Calculated properties

Tl<sub>2</sub>Hg<sub>3</sub>Se<sub>4</sub> in C2/c, #15 by HSE06+D3 -> volume per atom 26.5 A^3/atom [experiment: volume = 27.26 Å³/atom (293 K, diffraction)]
Sr3Ga2P4 in Pnnm by r2SCAN -> net spin moment 0.00 Bohr magnetons per atom
Mn<sub>2</sub>FeZnC in P4/mmm, #123 by r2SCAN -> maximum local magnetic moment 2.96 μB, spontaneous magnetization 0.00 T, abs(P(E<sub>F</sub>)) 0.0 %, energy gain of the FM state over the most stable alternative spin configuration -17 meV per magnetic atom
Na<sub>2</sub>FeO<sub>3</sub> in Cc, #9 by r²SCAN+U -> maximum local magnetic moment 3.10 μB, spontaneous magnetization 0.00 T, energy gain of the FM state over the most stable alternative spin configuration -60 meV per magnetic atom
NaAlS<sub>2</sub> in C2/c, #15 by r²SCAN+rVV10 -> theoretical density 2.25 g/cc, energy relative to competing phases -50 meV per atom, cohesive energy E<sub>c</sub> 4.18 eV atom⁻¹
Li<sub>2</sub>O<sub>2</sub> in P2<sub>1</sub>/c, #14 by the RPA on the volume (on PBEsol's orbitals) -> RPA atomic volume 8.76 A^3/atom [experiment: Li2O2 (P63/mmc): volume = 8.47 Å³/atom (diffraction)]
Ti<sub>2</sub>CuAlB<sub>6</sub> in Pmmm, #47, non-spin-polarized by r2SCAN -> volume per atom 8.9 A^3/atom
CrNbCl6 in C2 by r²SCAN+U+rVV10 (remark: the magnetic order is undecided) -> maximum local magnetic moment 3.40 μB, spontaneous magnetization 0.29 T, energy gain of the FM state over the most stable alternative spin configuration 0.0 meV per magnetic atom